Relaxed structures from a DFT study of Ru on Sc's site in Sc2O3 (Ia-3)

They can include metastable forms and reference structures, such as a clean host or a free molecule. Learned potentials proposed many of the starting structures, and made any amorphous part.

A periodic cell (O48RuSc31, charge -5), relaxed in r2SCAN with forces of up to 0.17 eV/Å left:
80
Lattice="0 0 -9.8336 0 9.8336 0 9.8336 0 0" pbc="T T T"
Sc 4.89 0.03 -9.829
Sc 7.395 2.101 -9.806
Sc 2.471 7.701 -9.722
O 6.314 3.643 -8.891
O 1.423 6.131 -8.89
O 3.514 1.327 -8.844
O 8.193 8.556 -8.654
O 0.977 3.505 -8.537
O 8.542 5.853 -8.532
O 5.79 6.28 -8.495
O 4.079 8.501 -8.492
O 6.144 0.978 -8.413
O 8.729 1.599 -8.417
O 3.654 4.011 -8.43
O 1.459 8.733 -8.193
Sc 9.793 7.479 -7.827
Sc 4.907 2.491 -7.71
Sc 7.714 0.094 -7.366
Sc 2.097 4.922 -7.373
Sc 7.034 4.969 -7.438
Sc 2.835 0.005 -7.342
Sc 9.819 2.487 -7.026
Sc 4.948 7.399 -7.015
O 1.314 1.003 -6.331
O 8.535 4.031 -6.305
O 3.618 5.866 -6.305
O 6.196 8.943 -6.276
O 4.008 1.43 -6.162
O 5.857 3.559 -6.205
O 0.901 6.307 -6.24
O 8.923 8.47 -6.219
O 6.298 6.212 -5.863
O 8.47 1.357 -5.793
O 1.404 3.656 -5.836
O 3.557 8.552 -5.81
Sc 0.009 0.022 -4.953
Sc 7.384 7.763 -4.973
Sc 4.919 0.01 -4.851
Sc 2.45 2.116 -4.887
Sc 7.379 2.83 -4.897
Sc 4.914 4.939 -4.909
Sc 9.83 4.955 -4.908
Sc 2.403 7.024 -4.94
O 1.353 8.542 -4.087
O 6.292 1.321 -3.985
O 3.525 3.646 -3.968
O 8.388 6.218 -4.02
O 8.416 9.026 -3.78
O 0.933 1.433 -3.681
O 8.905 3.522 -3.623
O 1.328 5.801 -3.601
O 3.976 6.327 -3.621
O 5.833 8.418 -3.613
O 3.603 0.934 -3.512
O 6.186 3.984 -3.526
Sc 4.902 2.425 -2.8
Sc 9.711 7.515 -2.796
Sc 7.757 4.877 -2.451
Sc 2.799 4.968 -2.44
Sc 1.986 9.721 -2.381
Sc 7.107 9.735 -2.371
Sc 0.054 2.356 -2.061
Sc 4.904 7.401 -2.066
O 8.459 1.068 -1.405
O 1.318 3.999 -1.39
O 6.264 5.895 -1.419
O 9.007 6.091 -1.417
O 1.326 7.913 -1.432
O 5.816 1.392 -1.283
O 4.016 3.561 -1.293
O 3.649 8.927 -1.349
O 1.594 1.377 -1.049
O 8.448 3.604 -0.923
O 3.594 6.2 -0.9
O 6.202 8.55 -0.902
Ru 9.517 9.133 -0.933
Sc 7.677 7.247 -0.239
Sc 2.479 2.819 -0.021
Sc 0.013 4.894 -0.017
Sc 4.994 4.965 0

A periodic cell (O48RuSc31, charge -4, atomic moments summing to 1 μB), relaxed in r2SCAN with forces of up to 0.21 eV/Å left:
80
Lattice="0 0 -9.8336 0 9.8336 0 9.8336 0 0" pbc="T T T"
Sc 0.017 4.906 -9.826
Sc 4.976 4.947 -9.83
Sc 2.51 7.688 -9.724
O 6.315 3.634 -8.893
O 1.43 6.137 -8.862
O 3.518 1.319 -8.844
O 8.394 8.521 -8.779
O 8.742 1.584 -8.471
O 0.981 3.512 -8.526
O 8.556 5.843 -8.469
O 5.867 6.316 -8.536
O 4.07 8.482 -8.496
O 6.174 0.941 -8.441
O 3.675 4.007 -8.411
O 1.435 8.721 -8.258
Sc 4.93 2.457 -7.712
Sc 0.015 7.42 -7.748
Sc 7.771 0.045 -7.435
Sc 2.117 4.905 -7.353
Sc 7.044 4.935 -7.407
Sc 2.812 9.823 -7.361
Sc 9.814 2.472 -7.04
Sc 4.948 7.388 -7.018
O 1.302 0.978 -6.34
O 8.544 4.014 -6.288
O 3.633 5.862 -6.293
O 6.217 8.916 -6.316
O 4.006 1.405 -6.182
O 5.87 3.533 -6.197
O 0.931 6.303 -6.2
O 8.925 8.454 -6.233
O 6.306 6.192 -5.868
O 8.456 1.321 -5.832
O 1.401 3.646 -5.833
O 3.544 8.54 -5.824
Sc 7.382 7.751 -4.978
Sc 0.003 0.024 -4.938
Sc 4.921 0.003 -4.884
Sc 2.459 2.103 -4.906
Sc 7.391 2.805 -4.885
Sc 0.006 4.949 -4.884
Sc 4.925 4.917 -4.906
Sc 2.419 7.027 -4.901
O 6.276 1.307 -3.999
O 3.528 3.632 -3.972
O 8.404 6.228 -3.985
O 1.343 8.536 -4.027
O 8.421 8.991 -3.767
O 0.939 1.447 -3.701
O 8.915 3.546 -3.616
O 1.315 5.824 -3.551
O 3.979 6.307 -3.62
O 5.823 8.4 -3.631
O 3.606 0.915 -3.528
O 6.204 3.974 -3.515
Sc 4.898 2.412 -2.805
Sc 9.695 7.533 -2.753
Sc 2.808 4.948 -2.443
Sc 7.76 4.898 -2.442
Sc 7.056 9.723 -2.399
Sc 1.995 9.762 -2.37
Sc 0.086 2.414 -2.091
Sc 4.896 7.388 -2.079
O 8.375 1.211 -1.62
O 1.322 4.042 -1.365
O 6.234 5.87 -1.415
O 3.63 8.894 -1.363
O 5.785 1.375 -1.28
O 4.022 3.562 -1.289
O 8.939 6.194 -1.319
O 1.179 8.069 -1.27
O 1.628 1.426 -1.071
Ru 9.434 9.405 -1.02
O 8.462 3.653 -0.901
O 3.574 6.192 -0.906
O 6.191 8.525 -0.884
Sc 7.522 7.144 -0.115
Sc 4.878 0.026 -0.002
Sc 7.391 2.121 -0.009
Sc 2.488 2.834 -0.005

A periodic cell (O48RuSc31, charge -1), relaxed in r2SCAN with forces of up to 0.10 eV/Å left:
80
Lattice="0 0 -9.8336 0 9.8336 0 9.8336 0 0" pbc="T T T"
Sc 0.031 0.009 -9.82
Sc 4.897 0.008 -9.819
Sc 7.367 7.029 -9.832
Sc 2.466 7.744 -9.823
O 3.522 1.339 -9.031
O 6.302 3.623 -8.91
O 1.397 6.198 -8.91
O 8.454 8.548 -8.903
O 8.894 1.391 -8.553
O 0.918 3.537 -8.557
O 4.043 8.425 -8.566
O 6.212 0.935 -8.452
O 5.848 6.308 -8.545
O 1.31 8.859 -8.47
O 3.614 3.982 -8.449
O 8.54 5.858 -8.449
Sc 4.888 2.425 -7.753
Sc 0.028 7.386 -7.735
Ru 2.887 0.004 -7.388
Sc 2.098 4.914 -7.386
Sc 7.013 4.914 -7.385
Sc 7.73 9.828 -7.385
Sc 0.027 2.44 -7.035
Sc 4.885 7.401 -7.017
O 1.308 0.965 -6.296
O 8.54 3.97 -6.321
O 3.614 5.845 -6.32
O 6.21 8.889 -6.317
O 4.044 1.408 -6.2
O 5.849 3.525 -6.223
O 0.918 6.292 -6.212
O 8.894 8.432 -6.214
O 8.453 1.278 -5.867
O 1.396 3.629 -5.863
O 6.302 6.204 -5.859
O 3.507 8.498 -5.753
Sc 4.894 9.819 -4.953
Sc 2.463 2.084 -4.945
Sc 7.365 2.797 -4.939
Sc 4.911 4.911 -4.934
Sc 9.822 4.904 -4.926
Sc 2.443 7.007 -4.924
Sc 7.372 7.724 -4.923
Sc 0.033 9.818 -4.948
O 6.311 1.285 -3.986
O 3.522 3.622 -3.993
O 8.432 6.199 -3.985
O 1.378 8.53 -3.965
O 0.935 1.388 -3.64
O 8.88 3.514 -3.642
O 3.976 6.294 -3.63
O 5.86 8.431 -3.634
O 3.623 0.936 -3.533
O 6.201 3.975 -3.538
O 1.27 5.843 -3.522
O 8.544 8.892 -3.538
Sc 4.915 2.45 -2.822
Sc 9.825 7.377 -2.811
Sc 2.805 4.912 -2.468
Sc 7.716 4.913 -2.468
Sc 2.101 9.832 -2.467
Sc 7.024 9.831 -2.469
Sc 9.824 2.451 -2.124
Sc 4.914 7.377 -2.114
O 8.545 0.935 -1.398
O 1.27 3.985 -1.416
O 6.202 5.85 -1.398
O 3.624 8.892 -1.404
O 5.863 1.398 -1.302
O 3.978 3.535 -1.306
O 8.881 6.311 -1.295
O 0.937 8.439 -1.293
O 1.375 1.295 -0.967
O 8.431 3.628 -0.953
O 6.313 8.541 -0.953
O 3.521 6.205 -0.945
Sc 7.374 2.102 -0.012
Sc 2.441 2.822 -0.015
Sc 4.912 4.919 -0.002
Sc 9.822 4.922 -0.008

A periodic cell (O48RuSc31, charge -1, atomic moments summing to 1.9 μB), relaxed in r2SCAN:
80
Lattice="0 0 -9.8336 0 9.8336 0 9.8336 0 0" pbc="T T T"
Sc 4.917 0.002 -9.81
Sc 4.91 4.928 -9.827
Sc 7.368 7.023 -9.83
Sc 2.465 7.75 -9.812
O 3.662 1.399 -9.096
O 6.303 3.629 -8.902
O 1.389 6.212 -8.895
O 8.434 8.542 -8.899
O 8.894 1.401 -8.559
O 0.929 3.536 -8.554
O 5.849 6.318 -8.541
O 3.975 8.438 -8.537
O 1.227 8.877 -8.46
O 6.231 0.933 -8.439
O 3.616 3.999 -8.445
O 8.537 5.848 -8.444
Sc 4.892 2.425 -7.754
Sc 9.828 7.368 -7.716
Sc 7.739 0 -7.378
Sc 2.099 4.917 -7.378
Sc 7.005 4.917 -7.377
Ru 2.668 9.831 -7.377
Sc 9.828 2.465 -7.04
Sc 4.89 7.409 -6.998
O 1.228 0.955 -6.297
O 8.537 3.987 -6.31
O 3.615 5.834 -6.311
O 6.231 8.9 -6.317
O 3.976 1.395 -6.216
O 5.849 3.519 -6.212
O 0.927 6.298 -6.201
O 8.895 8.433 -6.197
O 8.435 1.291 -5.857
O 1.389 3.621 -5.861
O 6.304 6.205 -5.852
O 3.662 8.437 -5.656
Sc 4.919 0 -4.945
Sc 2.465 2.085 -4.943
Sc 7.367 2.811 -4.926
Sc 0 4.912 -4.916
Sc 4.91 4.907 -4.928
Sc 2.47 7.013 -4.908
Sc 7.369 7.722 -4.914
Sc 9.826 9.826 -4.908
O 6.322 1.297 -3.974
O 3.519 3.618 -3.992
O 8.439 6.201 -3.978
O 1.384 8.54 -3.974
O 0.938 1.388 -3.628
O 8.89 3.521 -3.632
O 3.989 6.28 -3.611
O 5.878 8.441 -3.619
O 3.631 0.943 -3.528
O 6.204 3.981 -3.528
O 1.284 5.848 -3.517
O 8.546 8.888 -3.518
Sc 4.919 2.453 -2.81
Sc 0.003 7.373 -2.808
Sc 2.114 0.002 -2.462
Sc 7.021 0.001 -2.46
Sc 2.816 4.915 -2.461
Sc 7.721 4.918 -2.461
Sc 0.003 2.461 -2.114
Sc 4.918 7.381 -2.111
O 8.546 0.947 -1.403
O 1.283 3.986 -1.405
O 6.203 5.853 -1.393
O 3.63 8.892 -1.393
O 5.878 1.395 -1.301
O 3.99 3.554 -1.31
O 8.891 6.311 -1.29
O 0.938 8.447 -1.295
O 1.382 1.292 -0.947
O 8.439 3.632 -0.945
O 3.517 6.217 -0.931
O 6.321 8.537 -0.946
Sc 9.824 0.007 -0.013
Sc 7.369 2.112 -0.006
Sc 2.469 2.819 -0.015
Sc 9.832 4.921 -0.004

A periodic cell (O48RuSc31, charge +1, atomic moments summing to 1.9 μB), relaxed in r2SCAN:
80
Lattice="0 0 -9.8336 0 9.8336 0 9.8336 0 0" pbc="T T T"
Sc 7.377 7.036 -9.83
O 3.447 1.267 -8.879
O 6.306 3.64 -8.901
O 1.391 6.234 -8.89
O 8.483 8.553 -8.895
O 0.926 3.544 -8.552
O 8.893 1.398 -8.548
O 5.828 6.337 -8.544
O 3.977 8.531 -8.479
O 6.199 0.948 -8.449
O 3.621 3.976 -8.447
O 8.534 5.868 -8.433
O 1.364 8.94 -8.39
Sc 4.92 2.474 -7.749
Sc 0.003 7.366 -7.712
Ru 2.842 -0.001 -7.38
Sc 2.104 4.918 -7.376
Sc 7.017 4.919 -7.377
Sc 7.728 9.832 -7.377
Sc 0.003 2.467 -7.043
Sc 4.92 7.361 -7.007
O 1.364 0.892 -6.366
O 3.977 1.3 -6.278
O 8.534 3.968 -6.324
O 3.621 5.861 -6.306
O 6.199 8.884 -6.305
O 5.828 3.498 -6.212
O 0.926 6.292 -6.201
O 8.893 8.434 -6.206
O 8.481 1.28 -5.861
O 1.391 3.6 -5.863
O 6.305 6.196 -5.852
O 3.446 8.567 -5.876
Sc 2.462 2.09 -4.92
Sc 7.377 2.798 -4.927
Sc 4.909 4.911 -4.915
Sc 9.825 4.901 -4.917
Sc 2.432 7.007 -4.91
Sc 7.381 7.715 -4.916
Sc 0.005 9.803 -4.915
Sc 4.931 9.811 -4.901
O 6.306 1.277 -3.994
O 3.516 3.615 -3.992
O 8.443 6.201 -3.977
O 1.392 8.533 -3.958
O 0.945 1.393 -3.661
O 8.886 3.514 -3.637
O 3.972 6.312 -3.63
O 5.856 8.433 -3.626
O 3.632 0.933 -3.542
O 6.203 3.971 -3.532
O 1.281 5.843 -3.524
O 8.551 8.896 -3.527
Sc 4.914 2.463 -2.818
Sc 9.831 7.367 -2.798
Sc 2.112 0.001 -2.46
Sc 7.03 0.001 -2.46
Sc 2.81 4.916 -2.461
Sc 7.717 4.916 -2.462
Sc 9.831 2.467 -2.123
Sc 4.915 7.371 -2.104
O 8.55 0.939 -1.393
O 1.282 3.988 -1.397
O 6.203 5.86 -1.39
O 3.633 8.903 -1.378
O 5.855 1.403 -1.295
O 3.971 3.521 -1.291
O 8.884 6.317 -1.285
O 0.945 8.442 -1.26
O 1.393 1.302 -0.961
O 8.443 3.632 -0.944
O 3.517 6.219 -0.931
O 6.307 8.558 -0.928
Sc 0.005 0.031 -0.008
Sc 4.932 0.023 -0.02
Sc 7.381 2.119 -0.004
Sc 2.432 2.828 -0.008
Sc 4.909 4.923 -0.006
Sc 9.826 4.933 -0.005
Sc 2.462 7.743 -0.004

A periodic cell (O48RuSc31, charge +3, atomic moments summing to 1.9 μB), relaxed in r2SCAN:
80
Lattice="0 0 -9.8336 0 9.8336 0 9.8336 0 0" pbc="T T T"
O 6.31 3.643 -8.89
O 1.383 6.262 -8.874
O 8.503 8.549 -8.892
O 3.351 1.166 -8.735
O 8.884 1.397 -8.555
O 0.917 3.565 -8.559
O 5.828 6.338 -8.554
O 3.957 8.54 -8.482
O 6.176 0.951 -8.445
O 3.62 3.924 -8.443
O 8.53 5.865 -8.429
O 1.409 8.984 -8.348
Sc 4.955 2.499 -7.713
Sc 9.795 7.328 -7.695
Ru 2.796 0 -7.379
Sc 2.11 4.917 -7.376
Sc 7.021 4.919 -7.376
Sc 7.73 9.832 -7.377
Sc 9.795 2.506 -7.061
Sc 4.955 7.337 -7.043
O 1.409 0.848 -6.408
O 3.957 1.291 -6.275
O 8.53 3.97 -6.327
O 3.619 5.912 -6.31
O 6.175 8.882 -6.309
O 5.828 3.497 -6.202
O 0.917 6.271 -6.195
O 8.884 8.434 -6.2
O 3.348 8.665 -6.021
O 8.502 1.285 -5.864
O 1.382 3.572 -5.879
O 6.309 6.192 -5.862
Sc 4.991 0.023 -4.88
Sc 2.477 2.118 -4.889
Sc 7.387 2.804 -4.917
Sc 4.917 4.924 -4.909
Sc 9.816 4.892 -4.913
Sc 2.391 6.971 -4.885
Sc 7.378 7.701 -4.916
Sc 9.802 9.793 -4.882
O 6.323 1.28 -3.993
O 3.521 3.622 -3.989
O 8.447 6.199 -3.975
O 1.422 8.537 -3.984
O 0.957 1.387 -3.665
O 8.888 3.51 -3.635
O 3.964 6.321 -3.637
O 5.858 8.445 -3.629
O 3.652 0.935 -3.547
O 6.201 3.972 -3.534
O 1.288 5.839 -3.527
O 8.562 8.891 -3.519
Sc 4.921 2.472 -2.803
Sc 9.831 7.359 -2.787
Sc 2.136 0.001 -2.46
Sc 7.041 0 -2.46
Sc 2.821 4.916 -2.461
Sc 7.713 4.916 -2.462
Sc 9.83 2.474 -2.134
Sc 4.921 7.361 -2.119
O 8.561 0.946 -1.402
O 1.288 3.993 -1.393
O 6.202 5.859 -1.388
O 3.653 8.901 -1.374
O 5.857 1.391 -1.291
O 3.964 3.513 -1.284
O 8.887 6.322 -1.288
O 0.957 8.448 -1.257
O 1.422 1.3 -0.936
O 8.447 3.635 -0.946
O 3.521 6.211 -0.933
O 6.323 8.555 -0.928
Sc 9.802 0.041 -0.041
Sc 7.377 2.134 -0.004
Sc 2.392 2.864 -0.034
Sc 4.916 4.91 -0.012
Sc 9.817 4.942 -0.009
Sc 7.386 7.03 -0.005
Sc 2.477 7.715 -0.034
Sc 4.991 9.81 -0.041

A periodic cell (O48RuSc31, charge -3), relaxed in r2SCAN with forces of up to 0.23 eV/Å left:
80
Lattice="0 0 -9.8336 0 9.8336 0 9.8336 0 0" pbc="T T T"
Sc 0.077 0.07 -9.788
Sc 7.38 7.022 -9.814
Sc 2.503 7.776 -9.791
Sc 4.974 9.742 -9.807
Sc 2.375 2.737 -9.694
O 3.779 1.372 -9.296
O 6.303 3.615 -8.929
O 1.398 6.273 -8.884
O 8.462 8.558 -8.889
O 4.112 8.269 -8.659
O 8.855 1.41 -8.56
O 0.831 3.668 -8.524
O 3.604 4.036 -8.461
O 5.901 6.266 -8.538
O 1.316 8.993 -8.457
O 6.234 0.908 -8.436
O 8.562 5.895 -8.427
Sc 4.861 2.415 -7.803
Ru 2.49 0.807 -7.681
Sc 0.041 7.443 -7.717
Sc 7.736 -0.001 -7.37
Sc 2.075 4.917 -7.372
Sc 7.033 4.891 -7.387
Sc 0.195 2.301 -7.101
Sc 4.864 7.39 -7.018
O 3.939 1.472 -6.258
O 8.541 3.982 -6.309
O 3.604 5.802 -6.302
O 6.215 8.885 -6.335
O 5.859 3.505 -6.237
O 0.925 6.305 -6.2
O 8.861 8.405 -6.181
O 1.23 0.712 -6.116
O 8.444 1.272 -5.864
O 6.291 6.18 -5.85
O 1.381 3.609 -5.827
O 3.659 8.399 -5.667
Sc 2.431 2.049 -4.967
Sc 7.385 2.798 -4.967
Sc 4.875 9.815 -4.989
Sc 4.895 4.866 -4.943
Sc 9.811 4.888 -4.942
Sc 2.469 7.007 -4.903
Sc 7.345 7.694 -4.919
Sc 9.785 9.81 -4.847
O 6.308 1.281 -4.013
O 3.512 3.589 -3.987
O 8.426 6.182 -3.978
O 1.377 8.505 -3.931
O 3.622 0.916 -3.555
O 0.908 1.383 -3.599
O 8.88 3.512 -3.633
O 3.99 6.246 -3.615
O 5.847 8.443 -3.647
O 6.201 3.958 -3.541
O 1.276 5.819 -3.51
O 8.518 8.825 -3.484
Sc 4.9 2.431 -2.807
Sc 0.011 7.356 -2.788
Sc 7.022 0.003 -2.478
Sc 7.708 4.905 -2.467
Sc 2.109 9.825 -2.461
Sc 2.81 4.872 -2.439
Sc 0.001 2.468 -2.106
Sc 4.916 7.358 -2.132
O 8.551 0.959 -1.419
O 1.275 3.986 -1.362
O 6.202 5.848 -1.404
O 3.647 8.873 -1.432
O 5.903 1.37 -1.327
O 4.007 3.545 -1.318
O 8.868 6.318 -1.293
O 0.941 8.449 -1.279
O 1.384 1.302 -1.01
O 3.507 6.205 -0.956
O 6.366 8.511 -0.993
O 8.427 3.648 -0.942
Sc 7.368 2.099 -0.019
Sc 4.894 4.911 -0.007
Sc -0.001 4.965 -0.003

A periodic cell (O48RuSc31, charge -2, atomic moments summing to 1 μB), relaxed in r2SCAN with forces of up to 0.20 eV/Å left:
80
Lattice="0 0 -9.8336 0 9.8336 0 9.8336 0 0" pbc="T T T"
Sc 0.068 0.05 -9.791
Sc 2.403 2.772 -9.764
Sc 7.376 7.018 -9.82
Sc 2.495 7.762 -9.801
Sc 4.973 9.758 -9.827
O 3.729 1.361 -9.229
O 6.304 3.618 -8.917
O 1.397 6.24 -8.898
O 8.448 8.55 -8.893
O 8.872 1.406 -8.552
O 4.06 8.355 -8.621
O 0.861 3.611 -8.543
O 5.874 6.282 -8.541
O 1.28 8.924 -8.453
O 6.234 0.913 -8.442
O 3.601 3.989 -8.447
O 8.551 5.872 -8.436
Sc 4.884 2.411 -7.778
Sc 0.024 7.411 -7.726
Ru 2.569 0.564 -7.634
Sc 2.083 4.921 -7.381
Sc 7.022 4.902 -7.386
Sc 7.735 9.827 -7.375
Sc 0.077 2.391 -7.06
Sc 4.865 7.41 -7.018
O 8.551 3.967 -6.32
O 3.608 5.813 -6.314
O 6.219 8.891 -6.329
O 1.208 0.854 -6.189
O 3.957 1.46 -6.237
O 5.861 3.512 -6.228
O 0.925 6.3 -6.205
O 8.88 8.415 -6.191
O 8.431 1.275 -5.857
O 1.391 3.609 -5.856
O 6.295 6.19 -5.856
O 3.652 8.414 -5.668
Sc 4.885 9.815 -4.974
Sc 2.448 2.074 -4.939
Sc 7.372 2.798 -4.947
Sc 4.902 4.885 -4.941
Sc 9.823 4.899 -4.932
Sc 2.471 7.008 -4.91
Sc 7.354 7.703 -4.923
Sc 9.8 9.805 -4.874
O 6.308 1.286 -3.996
O 3.512 3.602 -3.986
O 8.434 6.189 -3.983
O 1.377 8.521 -3.957
O 0.92 1.38 -3.614
O 8.884 3.514 -3.638
O 3.988 6.256 -3.616
O 5.863 8.439 -3.641
O 3.625 0.931 -3.546
O 6.199 3.966 -3.536
O 1.279 5.829 -3.512
O 8.532 8.853 -3.504
Sc 4.908 2.438 -2.805
Sc 0.009 7.364 -2.795
Sc 7.03 0.003 -2.475
Sc 7.713 4.907 -2.467
Sc 2.114 9.825 -2.464
Sc 2.811 4.888 -2.445
Sc 9.831 2.458 -2.113
Sc 4.921 7.357 -2.132
O 8.553 0.95 -1.406
O 1.278 3.979 -1.379
O 6.202 5.84 -1.397
O 3.649 8.873 -1.431
O 5.894 1.377 -1.317
O 3.985 3.534 -1.303
O 8.876 6.314 -1.295
O 0.947 8.45 -1.286
O 1.387 1.297 -0.994
O 6.359 8.513 -0.986
O 8.431 3.639 -0.949
O 3.516 6.203 -0.944
Sc 7.371 2.101 -0.015
Sc 4.9 4.909 0.001
Sc 9.83 4.945 -0.006

A periodic cell (O48RuSc31, atomic moments summing to 1 μB), relaxed in r2SCAN:
80
Lattice="0 0 -9.8336 0 9.8336 0 9.8336 0 0" pbc="T T T"
Sc 4.907 0.006 -9.833
O 3.47 1.284 -8.92
O 6.301 3.629 -8.904
O 1.389 6.208 -8.903
O 8.458 8.549 -8.903
O 8.889 1.392 -8.555
O 0.925 3.532 -8.557
O 5.84 6.316 -8.551
O 6.197 0.942 -8.453
O 3.618 3.973 -8.452
O 4.004 8.459 -8.545
O 8.537 5.861 -8.445
O 1.323 8.887 -8.443
Sc 4.903 2.448 -7.737
Sc 0.008 7.374 -7.729
Ru 2.822 0 -7.385
Sc 2.102 4.916 -7.385
Sc 7.016 4.915 -7.384
Sc 7.723 9.831 -7.385
Sc 0.006 2.456 -7.043
Sc 4.901 7.382 -7.03
O 1.32 0.945 -6.328
O 8.536 3.971 -6.321
O 3.617 5.857 -6.318
O 6.197 8.886 -6.317
O 4.003 1.371 -6.225
O 5.838 3.517 -6.217
O 0.924 6.298 -6.212
O 8.89 8.437 -6.214
O 8.458 1.281 -5.867
O 1.389 3.623 -5.868
O 6.301 6.202 -5.864
O 3.469 8.548 -5.854
Sc 2.46 2.095 -4.936
Sc 7.368 2.8 -4.933
Sc 4.911 4.917 -4.927
Sc 9.822 4.908 -4.924
Sc 2.437 7.015 -4.925
Sc 7.372 7.72 -4.924
Sc 0.008 9.818 -4.93
Sc 4.907 9.825 -4.937
O 6.303 1.282 -3.993
O 3.519 3.624 -3.993
O 8.434 6.202 -3.984
O 1.384 8.536 -3.973
O 0.936 1.39 -3.649
O 8.881 3.518 -3.642
O 3.967 6.309 -3.638
O 5.851 8.436 -3.637
O 3.624 0.936 -3.54
O 6.2 3.974 -3.537
O 1.278 5.848 -3.531
O 8.541 8.895 -3.535
Sc 4.912 2.456 -2.822
Sc 9.825 7.373 -2.812
Sc 2.103 0 -2.469
Sc 7.018 -0.001 -2.467
Sc 2.803 4.913 -2.468
Sc 7.715 4.916 -2.467
Sc 9.825 2.459 -2.126
Sc 4.911 7.375 -2.115
O 8.542 0.937 -1.399
O 1.276 3.983 -1.406
O 6.199 5.857 -1.398
O 3.623 8.897 -1.395
O 5.85 1.397 -1.298
O 3.968 3.521 -1.298
O 8.883 6.312 -1.294
O 0.936 8.441 -1.288
O 1.381 1.294 -0.963
O 8.434 3.628 -0.952
O 3.518 6.208 -0.945
O 6.304 8.547 -0.944
Sc 0.007 0.011 -0.006
Sc 7.371 2.112 -0.011
Sc 2.436 2.817 -0.014
Sc 4.91 4.916 -0.009
Sc 9.822 4.922 -0.01
Sc 7.371 7.029 -0.004
Sc 2.459 7.737 -0.001

A periodic cell (O48RuSc31, charge +2, atomic moments summing to 2.9 μB), relaxed in r2SCAN:
80
Lattice="0 0 -9.8336 0 9.8336 0 9.8336 0 0" pbc="T T T"
Sc 7.381 7.038 -9.832
O 6.307 3.643 -8.896
O 1.387 6.244 -8.884
O 8.498 8.555 -8.893
O 3.371 1.236 -8.822
O 0.919 3.554 -8.553
O 6.187 0.952 -8.451
O 8.89 1.399 -8.549
O 5.824 6.34 -8.546
O 3.979 8.556 -8.469
O 3.622 3.955 -8.445
O 8.532 5.87 -8.43
O 1.412 8.956 -8.368
Sc 4.939 2.49 -7.739
Sc 9.823 7.351 -7.707
Ru 2.854 0 -7.379
Sc 2.105 4.918 -7.376
Sc 7.022 4.919 -7.377
Sc 7.728 9.832 -7.377
Sc 9.823 2.483 -7.048
Sc 4.938 7.345 -7.017
O 1.412 0.876 -6.388
O 3.98 1.276 -6.289
O 8.532 3.965 -6.326
O 3.622 5.881 -6.308
O 6.186 8.881 -6.304
O 5.824 3.495 -6.21
O 0.919 6.282 -6.201
O 8.89 8.433 -6.206
O 8.497 1.279 -5.863
O 1.388 3.59 -5.869
O 6.305 6.193 -5.857
O 3.37 8.597 -5.936
Sc 2.463 2.104 -4.904
Sc 7.381 2.796 -4.925
Sc 4.911 4.916 -4.91
Sc 9.82 4.897 -4.914
Sc 2.409 6.99 -4.899
Sc 7.384 7.708 -4.916
Sc 4.958 9.817 -4.884
Sc 9.829 9.793 -4.905
O 6.309 1.271 -3.997
O 3.518 3.617 -3.991
O 8.443 6.2 -3.975
O 1.4 8.533 -3.959
O 0.95 1.391 -3.67
O 3.639 0.93 -3.55
O 8.883 3.511 -3.638
O 3.967 6.316 -3.632
O 5.857 8.435 -3.625
O 6.201 3.969 -3.534
O 1.281 5.84 -3.525
O 8.557 8.895 -3.528
Sc 4.916 2.468 -2.814
Sc 9.831 7.362 -2.791
Sc 2.119 0.001 -2.461
Sc 7.041 0 -2.46
Sc 2.81 4.916 -2.461
Sc 7.713 4.916 -2.462
Sc 9.83 2.472 -2.129
Sc 4.916 7.366 -2.108
O 8.556 0.941 -1.393
O 1.281 3.991 -1.396
O 6.201 5.863 -1.388
O 3.64 8.905 -1.371
O 5.857 1.402 -1.296
O 3.966 3.517 -1.289
O 8.882 6.321 -1.284
O 0.949 8.445 -1.252
O 1.4 1.303 -0.961
O 8.442 3.633 -0.946
O 3.518 6.217 -0.931
O 6.31 8.563 -0.924
Sc 4.959 0.017 -0.037
Sc 9.829 0.041 -0.018
Sc 7.383 2.126 -0.004
Sc 2.409 2.845 -0.02
Sc 4.91 4.918 -0.011
Sc 9.821 4.936 -0.008
Sc 2.463 7.729 -0.02
